DFT results

TiSi$_2$ (P3$_2$12), zinc atom occupying a silicon lattice site, 1 out of 18
functional: LDA
electronic DOS in a window of about ±0.4 eV centered on the Fermi energy: 0.514 states/eV per atom

Li$_5$NBr$_2$ (Immm), selenium atom occupying a bromine lattice site, 1 out of 8
functional: HSE06
calculated largest E$_g$ near the Fermi energy: 2.533 eV
calculated energy gap between occupied and unoccupied states: 0.336 eV
net spin magnetisation per cell: 1 μB
largest local spin magnetic moment μ$_{spin}$: 0.514 μB

ordered Hf$_{0.5}$Ti$_{0.5}$B$_2$(100) slab (I$\bar{4}$m2), thickness t = 4.8 Å
functional: SevenNet-0+D3(BJ) (machine-learned potential)
E$_{surf}$: 3.8 J/m²

SrPd4Bi2, (001) film, about 11 Å thick (on the ordered crystal's own axes), with Sb for the outermost Bi
functional: r²SCAN
electronic DOS in a window of about ±0.2 eV centered on the Fermi energy: 0.586 states/eV per atom

WS3 (P6/mmm)
functional: r²SCAN
volumetric mass density: 4.216 g/cm3
mean distance to the closest neighbouring atom: 2.334 Å
unit cell dimension a: 9.062 Å
lattice constant c: 4.652 Å
mean bond length at the S site for 2-fold coordination: 2.337 Å

La2ZnPtO6 (C2/m), Al substituting for Zn, 1 in 4
functional: r2SCAN+D3(BJ)-ATM
substitutional energy: -2.8 eV

MgTi$_4$InN$_2$ (P$\bar{6}$m2), oxygen atom occupying a nitrogen lattice site, 1 out of 8
functional: r²SCAN
electronic DOS in a window of about ±0.4 eV centered on the Fermi energy: 0.549 states/eV per atom

Mg2PN3 (Cmc21), Co substituting for Mg, 1 in 12
functional: optB86b-vdW+U
calculated largest E$_g$ near the Fermi energy: 2.602 eV
calculated energy gap between occupied and unoccupied states: 2.602 eV
experimental value: undoped Mg2PN3 (Cmc21): band gap = 5.0 eV (powder, diffuse reflectance)

MgCu$_2$SnSe$_4$ (I$\bar{4}$2m), antimony atom occupying a tin lattice site, 1 out of 4
functional: TASK
calculated largest E$_g$ near the Fermi energy: 0.321 eV
calculated energy gap between occupied and unoccupied states: 0.000 eV

La$_3$Pt$_4$Ge$_2$ (C2/m)
functional: PBEsol
lowest zone-center optical phonon frequency (negative if imaginary): 45.11 1/cm

V$_4$InGaC$_2$ (P$\bar{6}$m2)
functional: HSE06
electronic DOS in a window of about ±0.2 eV centered on the Fermi energy: 0.455 states/eV per atom

SbSe2 (C2/m), sheet, 2 layers
functional: rVV10
cleaving energy: 0.5 J/m²

Ca$_8$PtIn$_2$ (P$\bar{1}$), silver atom occupying an indium lattice site, 1 out of 6
functional: HSE06
remark: doubtful: it includes the strain energy of another functional's geometry
substitutional energy: 0.9 eV

In$_5$AlAs$_2$Sb$_4$ (Pm), hafnium atom occupying an indium lattice site (site 1 of 5), 1 out of 10
functional: PBEsol
remark: doubtful
substitutional energy: 1.0 eV

NaCa$_2$AgBr$_6$ (R3)
functional: PBEsol+D3(BJ)
calculated largest E$_g$ near the Fermi energy: 3.045 eV
calculated energy gap between occupied and unoccupied states: 3.045 eV

Ca$_2$NbPt$_3$Ge$_4$ (C222), aluminum atom occupying a germanium lattice site (site 3 of 3), 1 out of 12
functional: HSE06
substitutional energy: 0.7 eV